Calculated properties

- Ga3ScO6 (R3): MACE-MPA-0 (machine-learned potential) bulk modulus B0 181 GPa
- Bi3Sr4 (I-43d), substitutional germanium on the bismuth site, dopant: Ge, 8.33%: LDA (remark: doubtful) DOS within ~0.4 eV of EF 0.595 states/eV per atom
- YB6 (yttrium hexaboride) (Pm-3m): PBEsol calculated electronic band gap 0.00 eV
- NiPdSi2 (Pmc2_1), (010)-oriented surface, d_slab = 11.9 Å: r2SCAN DOS within ~0.2 eV of EF 0.432 states/eV per atom
- anti-CdI2-type silver(I) oxide, neutral silver vacancy, 27-atom host supercell, O-rich regime: SevenNet-l3i5 (machine-learned potential) ΔEf 1.38 eV
- CoNbO4 (C2/m), (001) surface, 12.2 Å film: PBEsol average distance from each atom to its closest neighbor 1.841 Å, height difference between the highest and lowest nuclei in the film 10.49 Å, minimum nearest-neighbour distance 1.771 Å
- Ti2CN (R-3m), (11-20)-oriented surface, d_slab = 9.1 Å: PBE surface energy per unit area 3.16 J/m^2
- ordered In0.4Ga0.6As (Cm), (010)-oriented surface, d_slab = 4.1 Å: HSE06 calculated electronic band gap 2.26 eV; vs experiment: In0.4Ga0.6As (alloy, F-43m): band gap = 0.9 eV (polycrystal, direct, n-type, extrapolated to 0 K, optical absorption)
- Pb6S5Se (C2/m), (010) surface, 18.9 Å film: PBEsol average distance from each atom to its closest neighbor 2.835 Å, height difference between the highest and lowest nuclei in the film 16.68 Å, minimum nearest-neighbour distance 2.753 Å
- ordered Ba0.5Sr0.5Bi3 (P4/mmm): PBEsol lattice parameter a 5.022 Å, unit-cell parameter c 10.09 Å
- ordered In0.2Ga0.8P (Cm), (010)-oriented surface, d_slab = 3.9 Å: r2SCAN surface energy per unit area 0.67 J/m^2
- rock-salt lanthanum arsenide, neutral lanthanum vacancy, 32-atom host supercell, La-rich regime: PBEsol (remark: doubtful: it includes the strain energy of another functional's geometry) ΔEf 6.74 eV
- Zn3Hg2MgO6 (C2): PBEsol lattice parameter a 10.77 Å, unit-cell parameter b 4.735 Å, unit-cell parameter c 6.762 Å, theoretical density 7.347 g/cm3, average distance from each atom to its closest neighbor 2.022 Å, β (conventional cell) 109.9 degrees
- Ta6CN2 (P312): PBEsol polycrystalline longitudinal elastic wave velocity vl 5.717 km s⁻¹, polycrystalline shear wave velocity 3.199 km s⁻¹, θD from the mean sound velocity 448.2 K
- Co2CaAs2 (I4/mmm): r2SCAN+rVV10 DOS within ~0.4 eV of EF 0.517 states/eV per atom, largest local magnetic moment (spin contribution) 0.869 μ_B; vs experiment: ordered moment = 0.37 μB (for Co, 10 K, saturation magnetisation)
- ordered ZrBr3.5Cl0.5 (P1): LDA ZrCl4–ZrBr4 mixing energy (P2/c endmembers as reference) 1.071 meV per atom
- WMo (Cmme), (110) surface, 7.7 Å film: PBEsol DOS within ~0.2 eV of EF 0.920 states/eV per atom
- HgCd3STe3 (R3m): r2SCAN C33 59.80 GPa, C44 12.09 GPa, Poisson's ratio (Voigt–Reuss–Hill average) 0.343, polycrystalline longitudinal elastic wave velocity vl 3.139 km s⁻¹, polycrystalline shear wave velocity 1.536 km s⁻¹, θD from the mean sound velocity 160.7 K
- B1 cadmium sulphide: PET-OMat-S (machine-learned potential) volume 20.9 Å³ per atom; vs experiment: CdS (F-43m): volume = 24.81 Å³/atom (diffraction)
- Sn3MgO4 (Pmm2), free-standing 2D crystal, 1L nanosheet: revTPSS (remark: doubtful) VBM depth below vacuum 5.49 eV
- NiCoFe2B2 (Fmm2), (110)-oriented surface, d_slab = 5.3 Å: PBE DOS within ~0.2 eV of EF 0.774 states/eV per atom, DOS spin polarization near EF -46.65 %, largest local magnetic moment (spin contribution) 2.841 μ_B
- ordered Cd0.5Hg0.5Se (Pmn2_1), (100)-oriented surface, d_slab = 11.0 Å: PBE VBM depth below vacuum 5.57 eV
- TiZr4HfN6 (Cm), substitutional selenium on the nitrogen site (site 4 of 6), dopant: Se, 5.56%: PBE DOS within ~0.4 eV of EF 0.325 states/eV per atom
- ordered W0.5Mo0.5Te2 (Pmmn), free-standing 2D crystal, 1L nanosheet: LDA EA 3.92 eV